DFT results

Crystal & Space group & System & experimental value & Method & Remark & Result \\
\hline
rhombohedral Ag$_3$NbSe$_3$Te & No. 160 & - & - & MGGAC & - & calculated bandgap energy 1.55 eV \\
V3Ir & Fm-3m & - & - & r2SCAN & - & theoretical density 10.79 g cm⁻³; average nearest-neighbor distance 2.584 angstrom; lattice parameter a 5.967 angstrom; average of the 8 shortest interatomic distances from the Ir site 2.584 angstrom \\
hexagonal Ni$_2$InSb & No. 187 & - & - & r2SCAN+rVV10 & - & formation enthalpy -0.22 eV/atom \\
orthorhombic dimolybdenum nitride & No. 58 & - & - & PBEsol+DMFT & - & max. long-lived d moment (PM state) 0.107 Bohr magnetons; instantaneous d-shell moment (maximum over sites) 1.758 Bohr magnetons; ratio of the quasiparticle effective mass to the band mass 1.151 \\
monoclinic BaPbC$_4$N$_4$S$_4$ & No. 5 & - & - & TASK & doubtful & electron effective mass m* 1.72 m_e \\
cubic NaLi$_2$Sb & No. 225 & - & - & PBEsol & - & lattice parameter a 6.774 angstrom; theoretical density 3.389 g cm⁻³; average nearest-neighbor distance 2.933 angstrom \\
VPt & P4/mmm & -2% uniaxial strain along [001] & - & PBEsol & - & wavenumber of the lowest-lying optical phonon at the Brillouin zone centre (negative if imaginary) 183.2 1/cm \\
tetragonal MnFe$_2$Ni & No. 139 & - & - & PBEsol & doubtful & average volume per atom 10.7 A^3/atom \\
Hf5C2Ge2Sn & R3m & - & - & HSE06 & - & calculated bandgap energy 0.00 eV \\
AgAlO2 & P63/mmc & +0.75% uniaxial strain along [1-100] & - & PBEsol & - & calculated min. direct gap 2.593 eV \\
tetragonal IrPt$_4$ & No. 87 & - & - & PBEsol & - & bulk elastic modulus 307 GPa \\
rhombohedral Ba$_2$La$_4$SO$_7$ & No. 160 & +3% isotropic strain within the (0001) plane & - & HSE06 & - & wavenumber of the lowest-lying optical phonon at the Brillouin zone centre (negative if imaginary) 54.24 1/cm \\
PdCuGa2 & Fm-3m & - & - & SevenNet-0 (machine-learned potential) & without LO-TO splitting & ω$_{max}$(Γ) 147 1/cm \\
trigonal Ga$_2$AlN$_2$P & No. 156 & - & - & PBEsol & - & bulk elastic modulus 131 GPa \\
orthorhombic PtSi & Pnma & +2% uniaxial strain along [001] & unstrained PtSi (Pnma): volume 14.95 Å³/atom (diffraction) & MACE-MPA-0 (machine-learned potential) & - & average volume per atom 15.3 A^3/atom \\
trigonal TiHf$_2$S$_4$Se$_2$ & No. 164 & - & - & HSE06 & doubtful: it includes the strain energy of another functional's geometry & formation enthalpy -1.54 eV/atom \\
orthorhombic ZrTiGe$_2$O$_8$ & No. 71 & 10 GPa & - & HSE06 & - & longest center-to-vertex distance in the O coordination polyhedron 2.037 angstrom; ΔV/V -3.834 % \\
rhombohedral Ta$_2$V$_3$Nb & No. 166 & - & - & HSE12s & - & average volume per atom 15.6 A^3/atom \\
Zr5RuAl4 & P4/mmm & - & - & PET-MAD-S 1.6 (machine-learned potential) & - & Hill-averaged shear modulus G$_H$ 54.28 GPa; polycrystalline Young's modulus (Hill) 139.6 GPa; C$_{11}$ 185.2 GPa; C$_{12}$ 70.72 GPa; C$_{13}$ 77.41 GPa; C$_{33}$ 157.0 GPa \\
hexagonal MgGeS$_2$ & No. 186 & - & - & r2SCAN+rVV10 & - & m$_h$* (harmonic average over directions) 0.866 m_e \\
CuAu2AsTe4 & I-42m & - & - & r2SCAN & without LO-TO splitting & ω$_{max}$(Γ) 180 1/cm \\
tetragonal InAl$_3$P$_4$ & No. 115 & 1 GPa & - & PBE0-1/3 & - & calculated bandgap energy 3.32 eV \\
tetragonal CaNiAgSi$_2$ & No. 119 & - & - & PET-OMat-S (machine-learned potential) & - & Hill-averaged shear modulus G$_H$ 41.19 GPa; polycrystalline Young's modulus (Hill) 107.8 GPa; C$_{11}$ 142.4 GPa; C$_{12}$ 49.92 GPa; C$_{13}$ 77.66 GPa; C$_{33}$ 155.9 GPa \\
monoclinic Ag$_2$HgGeTe$_2$S$_2$ & No. 5 & - & - & MACE-MPA-0 (machine-learned potential) & - & formation enthalpy -0.17 eV/atom \\